Simulation summary

rigid-ion Morse (force field) gives Sr2ZrSnO6 (Amm2) (remark: doubtful; without LO-TO splitting) a highest phonon wavenumber at q = 0 (without LO–TO splitting) of 918 cm⁻¹.
DFT-PBEsol predicts that ScNbO2 (R-3m) has a lattice parameter a of 3.074 Å, a c of 15.65 Å, a calculated density of 6.605 g/cm^3 and a mean NN distance of 2.175 Å.
EAM (force field) predicts that Ti3Mo3Co7 (R3m) (+1.5% equibiaxial strain in (11-20), other strain components zero) has a strain energy per atom of 6.803 meV atom⁻¹ and an average of the two in-plane principal stresses (tension taken as positive) of 5.127 GPa.
DFT (r2SCAN) gives In2NAs (R3m) (biaxially strained by -2% in the (0001) plane) (remark: without LO-TO splitting) a highest phonon wavenumber at q = 0 (without LO–TO splitting) of 488 cm⁻¹.
MS2 predicts that SnGeO4 (F-43m) (remark: doubtful: it includes the strain energy of another functional's geometry) has an E_form of -1.45 eV per atom.
r2SCAN+rVV10 predicts that WO (Pm-3m) has a density of states N(E) averaged over approximately E_F ± 0.2 eV of 0.774 states/eV per atom.
GFN1-xTB (tight binding) predicts that zinc-blende AlAs (F-43m) (+1% biaxial strain in the (001) plane) has a lowest zone-centre optic mode frequency (negative when imaginary) of 331.6 cm⁻¹.
PET-OMat-S (machine-learned potential) gives CoRuNi2Ge4 (Pm) a lowest zone-centre optic mode frequency (negative when imaginary) of 98.27 cm⁻¹.
DFT-PBE gives α-quartz SiO2 (P3_221) a single-crystal elastic constant C33 of 99.66 GPa, a single-crystal elastic constant C44 of 58.09 GPa, an isotropic Poisson ratio (VRH) of 0.073, a polycrystalline longitudinal sound velocity of 6.113 km/s, a transverse elastic wave velocity in the polycrystal of 4.149 km/s and a Debye temperature Θ_D from the average sound velocity of 573.0 K. Experiment gives SiO2 (P3221) a C33 of 107.2 GPa (α-quartz, 298 K, constant electric field), a C44 of 58.26 GPa (α-quartz), a Poisson's ratio of 0.08 (α-quartz, isotropic average), a longitudinal speed of sound of 6.048 km/s (295 K, Voigt-Reuss-Hill average of measured elastic constants), a transverse speed of sound of 4.09 km/s (295 K, Voigt-Reuss-Hill average of measured elastic constants) and a Debye temperature of 570 K (α-quartz, 298 K, from elastic constants).
DFT-PBEsol predicts that In3Al3N2Sb4 (P3m1) has an E_form of 0.15 eV per atom.
PBE+D3(BJ) gives Rb2Na2Se3S3 (Cm) a V/N of 27.0 Å³/atom.
DFT-PBEsol predicts that Hf2ZrSiO8 (I-4m2) has an effective mass of electrons of 0.57 mₑ.
DFT (LDA) gives B4As3Sb (Cm) (biaxially strained by -2% in the (001) plane) a strain energy per atom of 11.90 meV atom⁻¹ and an average of the two in-plane principal stresses (tension taken as positive) of -6.770 GPa.
TPSS predicts that TaWCN (P3m1) has a density of states N(E) averaged over approximately E_F ± 0.4 eV of 0.282 states/eV per atom.
PET-OMAD-S (machine-learned potential) predicts that GeBi2S2Te2 (I-4m2) has a V/N of 29.0 Å³/atom.
DFT-PBE gives ErTiFe8Co3 (Imm2) a V/N of 12.8 Å³/atom.